First-principles data

CaLaPd6Au4 in Immm | r2SCAN meta-GGA | elastic Debye temperature 256.1 K
Rb2KTlI4 in P2/m | DFT-LDA | elastic Debye temperature 117.6 K
In6PSb5 in Pmm2 | GGA-PBEsol | elastic Debye temperature 203.5 K
SnSiO4 in Cmmm | GGA-PBEsol | elastic Debye temperature 721.6 K
Au3SnBiSb in Cmcm | MACE-MPA-0 (machine-learned potential) | elastic Debye temperature 114.1 K
MgLa2GeO6 in C2/m | GGA-PBEsol | elastic Debye temperature 490.3 K
CaAg2S2 in P-3m1 | GGA-PBEsol | elastic Debye temperature 292.9 K
Cs3AuI2 in I4/mmm | N12 | elastic Debye temperature 85.22 K
WP in P-6m2 | GGA-PBEsol | elastic Debye temperature 474.1 K [expt.: WP (Pnma): Debye temperature = 472 K (single crystal, calorimetric, low-temperature specific heat)]
AuCuInGaTe3Se in P1 | r2SCAN meta-GGA | elastic Debye temperature 182.1 K
Pb4GeSn3 in Cmm2 | DFT-LDA | elastic Debye temperature 164.5 K
Ag2SbS3 in Imm2 | GGA-PBEsol | elastic Debye temperature 173.2 K
Ba2AuSb in Amm2 | PET-OMat-S (machine-learned potential) | elastic Debye temperature 134.2 K
Tl2LiIrCl6 in I4/m | HSE06 hybrid DFT | elastic Debye temperature 127.5 K
MgZnTiSnO6 in R3 | rigid-ion Morse (force field) | elastic Debye temperature 536.0 K
LaNi2PO in Cmcm | GGA-PBEsol | elastic Debye temperature 451.5 K
Ag2Pd2Al3 in Imm2 | PET-OMAD-S (machine-learned potential) | elastic Debye temperature 269.0 K
AgInSeTe in Cc | MACE-MPA-0+D3(BJ) (machine-learned potential) | elastic Debye temperature 148.0 K
SbAlF6 in R-3 | vdW-DF2 | elastic Debye temperature 370.9 K
HfZr3Al4 in Cm | GGA-PBEsol | elastic Debye temperature 424.0 K
Nb2Mn in I4/mmm | GGA-PBEsol | elastic Debye temperature 379.0 K
Ti2WIn in P4/mmm | HSE06 hybrid DFT | elastic Debye temperature 357.1 K
TiIr2Al in I4/mmm | DFT-LDA | elastic Debye temperature 429.9 K
NbMo2Si6 in C222 | GGA-PBEsol | elastic Debye temperature 702.1 K